Computed values

crystal & symmetry & case & method & remark & result & observed \\
\hline
half-Heusler FeSbTa & - & - & DFT (LDA) & - & enthalpy of formation -0.33 eV atom⁻¹ & - \\
tetragonal As2BaFe2 & I4/mmm & +1.6% uniaxial strain along [001] & DFT-PBEsol & - & mean atomic volume 18.9 Å^3/atom & unstrained As2BaFe2 (I4/mmm): volume = 20.43 Å³/atom (293 K, diffraction) \\
ordered AlP0.5As0.5 & R3m & - & DFT-r2SCAN & - & mean atomic volume 21.7 Å^3/atom & - \\
B4CdFe4Pb & Cmmm & at 4 GPa & DFT-PBE & - & a-axis length 2.948 Å; unit-cell parameter b 12.87 Å; c 5.716 Å; density ρ 8.975 g/cm³; average nearest-neighbour interatomic distance 2.089 Å; shortest B–neighbor distance in the first coordination shell 1.729 Å & - \\
PdNi3Ge4 & Pm & - & DFT (LDA) & - & mean atomic volume 13.5 Å^3/atom & - \\
AlSb & - & on the lattice of GaSb & MACE-MPA-0 (machine-learned potential) & - & polycrystalline longitudinal elastic wave velocity v_l 4.608 km/s; shear sound speed (polycrystalline) 2.460 km/s; Debye temperature from elastic constants 263.8 K & unstrained AlSb (F-43m): longitudinal speed of sound = 4.85 km/s (298 K), transverse speed of sound = 2.84 km/s; unstrained AlSb (zincblende, F-43m): Debye temperature = 292 K (300 K) \\
AgCu2In & Pm & - & PBE+D3(BJ) & - & mean atomic volume 15.3 Å^3/atom & - \\
O5Ta2 & Pmmn & at 6 GPa & SevenNet-0 (machine-learned potential) & - & mean atomic volume 13.8 Å^3/atom & O5Ta2 (Pmmm) at ambient pressure: volume = 12.73 Å³/atom (diffraction) \\
cubic H2La & - & started as fluorite & PBE+D4 & - & enthalpy of formation -0.74 eV atom⁻¹ & formation enthalpy = -208 kJ/mol (298 K) \\
matlockite ClFPb & - & - & DFT-PBEsol & - & mean atomic volume 19.8 Å^3/atom & volume = 20.32 Å³/atom (diffraction) \\
alpha-PbO2-type F2Mg & - & - & DFT-PBE & - & low-frequency dielectric constant 5.8 & F2Mg (tetragonal, P42/mnm): static permittivity = 5.165 (at 32.9 GHz) \\
As4LaSr2Ta & C2/m & - & MACE-MPA-0 (machine-learned potential) & - & mean atomic volume 26.7 Å^3/atom & - \\
FeMgO3 & R-3 & - & DFT-PBEsol & - & electronic DOS in a window of about ±0.2 eV centered on the Fermi energy 0.588 states/eV per atom; spin polarization around the Fermi energy -100 %; maximum local spin moment 1.615 μ_B & - \\
MgZnO2 & C2/m & +2% uniaxial strain along [010] & DFT-r2SCAN & - & d_max from Zn to its first coordination shell 2.158 Å; average lateral strain -0.479 % & - \\
CdI2-type Se2Sn & - & +1.5% uniaxial strain along [11-20], other dimensions held & DFT (LDA) & - & ΔE vs. the undeformed cell 1.827 meV atom⁻¹; σ (uniaxial, tension positive) 1.568 GPa & - \\
NbSTe3W & P3m1 & - & r2SCAN+rVV10 & - & density ρ 7.856 g/cm³; average nearest-neighbour interatomic distance 2.665 Å; a-axis length 3.496 Å; c 13.81 Å; mean W-site bond distance (CN = 6) 2.602 Å & - \\
CoFe2Ni2Pt5 & P4mm & +1% biaxial strain in the (100) plane & DFT-PBE & - & c 18.73 Å; density ρ 15.16 g/cm³; average nearest-neighbour interatomic distance 2.677 Å; shortest Pt–neighbor distance in the first coordination shell 2.650 Å; d_max from Pt to its first coordination shell 2.740 Å; ε_zz (z normal to the (100) plane) -0.629 % & - \\
ordered Ni2In0.5Ga0.5Zn & Pmmm & - & DFT-PBEsol & - & calculated band gap 0.00 eV & - \\
ordered InCl0.5Br0.5 & Amm2 & - & DFT-PBEsol & - & hole effective mass (harmonic mean over directions) 0.263 m₀ & - \\
MgCdZn2Se4 & P3m1 & - & revPBE+D3(BJ) & doubtful: it includes the strain energy of another functional's geometry & enthalpy of formation -0.71 eV atom⁻¹ & - \\
ordered Sn0.5Si0.5O2 & C2 & -2% biaxial strain in the (001) plane & DFT-PBE & - & d_max from Si to its first coordination shell 1.643 Å; ε_zz (z normal to the (001) plane) 0.782 % & - \\
Hg2Sb2Te5 & P-3m1 & P-3m1 order with 43% unlike pairs & DFT-PBEsol & - & mean atomic volume 29.3 Å^3/atom & - \\
GeHf2N4 & Pm & - & DFT-PBEsol & doubtful: it includes the strain energy of another functional's geometry & enthalpy of formation -0.97 eV atom⁻¹ & - \\
GeIn2S2Te2 & I-4m2 & - & DFT-PBE & doubtful: it includes the strain energy of another functional's geometry & enthalpy of formation -0.21 eV atom⁻¹ & - \\